First-principles data

ZnMg3Se2Te2 (Pmm2)
functional: PET-OMAD-S (machine-learned potential)
remark: without LO-TO splitting
highest zone-center phonon: 284 cm-1

A15 AuNb3
functional: MACE-MPA-0 (machine-learned potential)
volume: 17.8 Å³/atom
experiment: volume = 17.56 Å³/atom (diffraction)

Ti2NbCo8Al (Fmmm), +2% biaxial strain in the (001) plane
functional: r2SCAN
lattice constant a: 7.039 Å
lattice constant b: 7.462 Å
lattice constant c: 21.76 Å
density: 7.985 g/cm³
mean distance to the nearest neighbour: 2.482 Å
shortest distance from Nb to its first shell of neighbours: 2.449 Å

W8Ta2Al (C2/m)
functional: PBEsol
elastic Debye temperature: 333.3 K

CSe2 (Pbcn)
functional: PET-OMAD-S+D3(BJ) (machine-learned potential)
volume: 24.7 Å³/atom

TiHgCu2SeTe3 (Cm)
functional: SevenNet-0 (machine-learned potential)
lowest optical phonon at the zone centre (negative if imaginary): 25.75 cm⁻¹

GaYN2 (P3m1)
functional: PBEsol
bulk modulus: 133 GPa

Ti7HfO16 (P1), uniaxial strain ∥ [001]: -2%
functional: evGW0@r²SCAN
computed smallest direct gap: 4.162 eV

Bi2Te3-type In2Te3 (R-3m), external pressure of 0.5 GPa
functional: PBEsol+D3(BJ)
density of states within about 0.2 eV of the Fermi level: 0.293 states/eV per atom

TaScS4 (P2/m), +2.4% (100) biaxial strain, out-of-plane dimension fixed
functional: HSE06+D3
mean distance to the nearest neighbour: 2.463 Å
shortest distance from Ta to its first shell of neighbours: 2.420 Å
longest distance from Ta to its first shell of neighbours: 2.481 Å

MgFeMnV (P4/nmm)
functional: r2SCAN
remark: doubtful
density of states within about 0.4 eV of the Fermi level: 0.674 states/eV per atom
spin polarisation near the Fermi level: -20.98 %
largest spin moment on one atom: 3.658 μB
energy relative to the F-43m order: -30.98 meV/atom

Pt8MoTa (Cmmm)
functional: PET-OMAD-S (machine-learned potential)
shear modulus (Hill average): 87.86 GPa
Young's modulus (Hill average): 237.3 GPa
Poisson's ratio (Hill average): 0.350
longitudinal speed of sound in a polycrystal: 4.357 km/s
transverse speed of sound in a polycrystal: 2.091 km/s
elastic Debye temperature: 282.7 K

CdAlLi6Ca8 (Cmmm)
functional: SevenNet-l3i5 (machine-learned potential)
shear modulus (Hill average): 8.49 GPa
Young's modulus (Hill average): 22.41 GPa
Poisson's ratio (Hill average): 0.320
longitudinal speed of sound in a polycrystal: 4.280 km/s
transverse speed of sound in a polycrystal: 2.204 km/s
elastic Debye temperature: 237.0 K

LiAgHgSiTe4 (Pc)
functional: PBEsol
formation energy: -0.25 eV/atom

Al4GaP4As (R3m)
functional: r2SCAN
hole mass (harmonic mean over directions): 0.356 m_e
median energy of the optical transitions: 5.095 eV

Sn8Bi2AsP3 (Pm)
functional: r²SCAN+rVV10
density of states within about 0.4 eV of the Fermi level: 0.354 states/eV per atom

Hf3Nb3N4O6 (Amm2)
functional: vdW-DF-C09
remark: doubtful: the average over energy may be far from the value at the Fermi level itself, and can even change the other way
density of states within about 0.4 eV of the Fermi level: 0.284 states/eV per atom

Sn2NiCu2Ag3 (R3m), external pressure of 12 GPa
functional: PET-OMat-S (machine-learned potential)
volume: 15.2 Å³/atom

L12 Pt3Ge (Pm-3m)
functional: HISS
bulk modulus: 246 GPa

LiCo2Zr2 (Immm), uniaxial strain ∥ [010]: -1%
functional: MS2
remark: doubtful: the average over energy may be far from the value at the Fermi level itself, and can even change the other way
density of states within about 0.2 eV of the Fermi level: 0.777 states/eV per atom

ZnTl3AsSe4 (P1), -0.5% biaxial strain in the (001) plane
functional: HSEsol
computed smallest direct gap: 0.665 eV

RhCo6Pt (P-6m2)
functional: HISS
magnetic moment: 1.65 μB/atom

MnGeO4 (C2/m)
functional: r2SCAN
computed band gap: 2.16 eV

CuEu (P63/mmc)
functional: PBEsol+SOC
magnetic moment: 3.61 μB/atom

Al5Ni4Pt (P4/m), (001)-plane biaxial strain: -3%
functional: rSCAN
computed band gap: 0.00 eV

SnGeSeTe (Pmmm), at 2 GPa
functional: r²SCAN-L
volume: 26.5 Å³/atom

Al2Sr3O6 (R-3c)
functional: r2SCAN
formation energy: -3.02 eV/atom
experiment: Al2Sr3O6 (Pa-3): formation enthalpy = -3544.7 kJ/mol (298 K)

Pd2B (Pnnm), (001)-plane biaxial strain: +2.25%
functional: r2SCAN
longest distance from Pd to its first shell of neighbours: 2.183 Å
strain normal to the (001) plane: -2.299 %

NiTiC2 (P4/nmm)
functional: PET-OMat-S (machine-learned potential)
elastic constant C44: 44.78 GPa
Poisson's ratio (Hill average): 0.343
longitudinal speed of sound in a polycrystal: 7.191 km/s
transverse speed of sound in a polycrystal: 3.517 km/s
elastic Debye temperature: 557.0 K

ZrHfCd2N4 (P2/m)
functional: r2SCAN
volume: 12.8 Å³/atom

RuScNa2O6 (Fm-3m)
functional: MS0
formation energy: -1.83 eV/atom

HgAg2SiS4 (Pmn21)
functional: evGW0@r²SCAN
computed band gap: 1.69 eV